We ran MACE-MPA-0 (machine-learned potential) on Pb6S5Se (P-3m1) and found that its K0 is 49 GPa.
We ran SevenNet-l3i5 (machine-learned potential) on CoNiPtSi6 (Imm2) and found that its K0 is 150 GPa.
We ran DFT (PBE) on Sn2SiGe3 (Cmc21) and found that its K0 is 54 GPa.
When Ru2Rh4CoPtAl8 (I4mm) is calculated with PET-OMat-S (machine-learned potential), the K0 is 187 GPa.
We ran MACE-MPA-0 (machine-learned potential) on Al8PAs7 (Cm) and found that its K0 is 86 GPa.
When TiCuAl4 (Amm2) is calculated with EAM (force field), the K0 is 78 GPa.
We ran r2SCAN meta-GGA on ZnHgTe2 (P-4m2) and found that its K0 is 45 GPa.
We ran r2SCAN+rVV10 on Cs4AgAu3O4 (Fmm2) and found that its K0 is 29 GPa.
When ZrTiNbN3 (Imm2) is calculated with MACE-MPA-0 (machine-learned potential), the K0 is 267 GPa.
We ran DFT (PBEsol) on WGeSi (P4/nmm) and found that its K0 is 210 GPa.
When Ge is calculated with DFT-LDA, the K0 is 73 GPa. In experiments on it, the bulk modulus is 77 GPa (diamond structure, single crystal).
When SnSi3C4 (P-43m) is calculated with PET-OMAD-S (machine-learned potential), the K0 is 191 GPa.
We ran DFT-LDA on zinc-blende HfC (F-43m) and found that its K0 is 177 GPa. Experimentally, HfC (Fm-3m) has a bulk modulus of 242 GPa (room-temperature experiment of Brown et al. 1966).
When LaGdO2S (P3m1) is calculated with SevenNet-0 (machine-learned potential), the K0 is 103 GPa.
We ran EAM (force field) on Co4Al3Fe (Im-3m) and found that its K0 is 158 GPa.
When In2Ga2P3As (Cmm2) is calculated with DFT (PBE), the K0 is 63 GPa.
We ran DFT (PBEsol) on SnC2SiO8 (Imm2) and found that its K0 is 98 GPa.
We ran DFT-LDA on InAl2As2Sb (P3m1) and found that its K0 is 60 GPa.
When CdHg3STe3 (Pmm2) is calculated with MACE-MPA-0 (machine-learned potential), the K0 is 37 GPa.
When SnSi7C4Ge4 (P3m1) is calculated with GFN1-xTB (tight binding), the K0 is 109 GPa.
When Pt6CoIrSi8 (Cm) is calculated with PET-OMat-S (machine-learned potential), the K0 is 184 GPa.
When NbSbO5 (Cmc21) is calculated with SevenNet-0 (machine-learned potential), the K0 is 94 GPa.
When PdPt3Ge2Si2 (Pm) is calculated with PET-MAD-S 1.6 (machine-learned potential), the K0 is 152 GPa.
We ran EAM (force field) on L12 Ag3Au (Pm-3m) and found that its K0 is 113 GPa.